Simulation summary

rock-salt SrS, +3.6% biaxial strain in the (001) plane by DFT-LDA → average volume per atom 27.5 Å³/atom [expt.: unstrained SrS (Fm-3m): volume 27.26 Å³/atom (diffraction)]
CSi₇ (#115) by PET-OMAD-S (machine-learned potential) → average volume per atom 17.2 Å³/atom
zinc-blende AlAs by PBE+D3 → average volume per atom 23.1 Å³/atom [expt.: volume 22.67 Å³/atom (diffraction)]
In₂BAs₂Sb (#119) by r2SCAN meta-GGA → average volume per atom 25.0 Å³/atom
L10 NbIr by vdW-DF-cx → average volume per atom 15.7 Å³/atom [expt.: volume 15.68 Å³/atom (diffraction)]
CaMg₂N₂ (#164), -0.8% biaxial strain in the (0001) plane by PET-OMat-S+D3(BJ) (machine-learned potential) → average volume per atom 12.8 Å³/atom
GaAlN2 (R3m) by PET-OMat-S+D3(BJ) (machine-learned potential) → average volume per atom 11.0 Å³/atom
rock-salt RbCl (Fm-3m) by DFT (PBE) → average volume per atom 37.5 Å³/atom [expt.: volume 35.60 Å³/atom (diffraction)]
rutile PbO₂ by r2SCAN meta-GGA → average volume per atom 14.2 Å³/atom [expt.: volume 13.87 Å³/atom (diffraction)]
TaGa₃ (#221) by DFT-LDA → average volume per atom 15.3 Å³/atom [expt.: TaGa3 (I4/mmm): volume 16.05 Å³/atom (diffraction)]
hcp Cd (P63/mmc), at 1 GPa by PET-OMat-S (machine-learned potential) → average volume per atom 22.1 Å³/atom [expt.: Cd (P63/mmc) at ambient pressure: volume 21.59 Å³/atom (diffraction)]
LaMg3 (Fm-3m) by DFT-LDA → average volume per atom 25.4 Å³/atom [expt.: volume 26.29 Å³/atom (diffraction)]